DFT results

When InGeTe2 [R-3m] (+1% uniaxial strain along [1-100]) is calculated with PET-OMat-S (machine-learned potential) (remark: without LO-TO splitting), the top zone-centre optical mode is 153 cm⁻¹. When In2GaAsSb2 [Imm2] is calculated with DFT-PBEsol, the bulk modulus B is 49 GPa. When Al2InPAs2 [Immm] is calculated with DFT-PBEsol (remark: without LO-TO splitting), the top zone-centre optical mode is 282 cm⁻¹. We ran DFT-r2SCAN on Mo2P3 (molybdenum phosphide) [P-6m2] and found that its unit-cell edge length a is 3.311 Å, its cell parameter along the c axis is 8.203 Å, its crystallographic density D_x is 6.073 g cm⁻³ and its mean nearest-neighbour distance is 2.323 Å. When B20 RuGe (uniaxial strain ε = -1% along [001]) is calculated with r2SCAN0 (remark: doubtful), the calculated minimum vertical band gap is 1.427 eV. Measurements on unstrained RuGe (B20 cubic, P213) find a band gap of 0.15 eV (ceramic, electrical resistivity). When Zn4MgSeTe4 [Imm2] is calculated with vdW-DF3-opt2, the formation enthalpy is -0.56 eV per atom. We ran DFT-PBEsol on Na3AsS4 [Pmn21] (remark: without LO-TO splitting) and found that its top zone-centre optical mode is 415 cm⁻¹. When intermetallic ScTiZr6Cu4 [I4mm] (-1.2% (001) biaxial strain) is calculated with DFT-HSE06, the N(E) within ~0.4 eV of E_F is 0.451 states/eV per atom, the ΔE vs. the undeformed cell is 2.580 meV atom⁻¹ and the mean in-plane stress (negative in compression) is -1.836 GPa. We ran DFT-HSE06 on ScInCdSe3 (scandium indium cadmium selenide) [Cmcm] (at the lattice parameters of ScInZnSe3) and found that its calculated energy gap is 1.76 eV. We ran DFT-PBEsol on Ni4CaS2O6 [P-3m1] (remark: doubtful) and found that its net magnetization is 0.15 Bohr magnetons per atom. We ran DFT (LDA) on Sn6SiO8 [F-43m] and found that its calculated energy gap is 1.08 eV. When intermetallic YCu4Al [F-43m] is calculated with MS-B86bl, the N(E) within ~0.2 eV of E_F is 0.130 states/eV per atom. When intermetallic TaAl [P-6m2] is calculated with DFT-r2SCAN, the N(E) within ~0.2 eV of E_F is 0.431 states/eV per atom, the Fermi velocity averaged over the Fermi surface is 6.356 10⁵ m/s, the arithmetic mean of the Voigt and Reuss shear moduli is 101.0 GPa, the polycrystalline Young's modulus (Hill) is 251.6 GPa, the C11 is 293.5 GPa and the C12 is 126.6 GPa. When TlBr2I [C2/m] is calculated with r2SCAN+rVV10, the cell volume per atom is 35.5 A^3/atom. We ran DFT-PBEsol on intermetallic Ir4PtAl5 [P4/mmm] (remark: without LO-TO splitting) and found that its top zone-centre optical mode is 436 cm⁻¹. We ran DFT-r2SCAN on ScIn3GaN5 (scandium indium gallium nitride) [R3m] and found that its formation enthalpy is -0.50 eV per atom. When Pb4SSe2Te [P-4m2] is calculated with PET-OMat-S (machine-learned potential), the formation enthalpy is -0.36 eV per atom. When ZrPbO4 (zirconium lead oxide) [I41md] is calculated with DFT-r2SCAN, the conduction-band effective mass is 0.29 mₑ. We ran DFT-HSE06 on PoO2 [Fm-3m] (remark: without LO-TO splitting) and found that its top zone-centre optical mode is 478 cm⁻¹. We ran DFT-r2SCAN on cubic LuH2 and found that its EPC constant λ is 0.333 and its mean free path of electrons at 300 K is 9.991 nm. When Hg3ZnS2Se2 [C2] is calculated with r2SCAN+D3(BJ), the ΔH_mix relative to Hg2SSe (I-42d) and Zn2SSe (I-42d) is 5.987 meV atom⁻¹. We ran DFT (LDA) on intermetallic HfIrCu4 [F-43m] and found that its N(E) within ~0.2 eV of E_F is 0.700 states/eV per atom. When Rh4Sn3Pb5 [P-43m] is calculated with r2SCAN-L, the formation enthalpy is -0.15 eV per atom. We ran PET-OMAD-S+D3(BJ) (machine-learned potential) on Sr2SeI2 [P-3m1] (remark: without LO-TO splitting) and found that its top zone-centre optical mode is 172 cm⁻¹. We ran HSE03+SOC on intermetallic AgCd [P4/mmm] and found that its cell volume per atom is 19.2 A^3/atom. Experiment gives AgCd (Pm-3m) a volume of 18.46 Å³/atom (diffraction). When Cu2RuBr6 (copper ruthenium bromide) [R-3] is calculated with rVV10, the bulk modulus B is 30 GPa. We ran DFT-PBEsol on LiSrSb (lithium strontium antimonide) [P63/mmc] and found that its hole eff. mass (directional harmonic avg.) is 0.176 mₑ, its arithmetic mean of the Voigt and Reuss shear moduli is 29.34 GPa, its polycrystalline Young's modulus (Hill) is 69.11 GPa, its C11 is 84.46 GPa and its C12 is 15.22 GPa. When Bi2SSe2 [R-3m] is calculated with HSE06+D3, the cell volume per atom is 28.0 A^3/atom. When As4S3O [P1] is calculated with rVV10, the average distance between O and its 2 nearest neighbours is 1.889 Å. We ran DFT-r2SCAN on inverse perovskite SnSr3O (-2.4% (001) biaxial strain) and found that its calculated energy gap is 0.00 eV. We ran rVV10 on beta-SeO2 [Pmc21] (-1.6% biaxial strain in the (001) plane) and found that its ΔE vs. the undeformed cell is 1.741 meV atom⁻¹ and its mean in-plane stress (negative in compression) is -1.198 GPa. When TiNb3B4 (titanium niobium boride) [Cm] is calculated with DFT-PBEsol, the N(E) within ~0.2 eV of E_F is 0.280 states/eV per atom.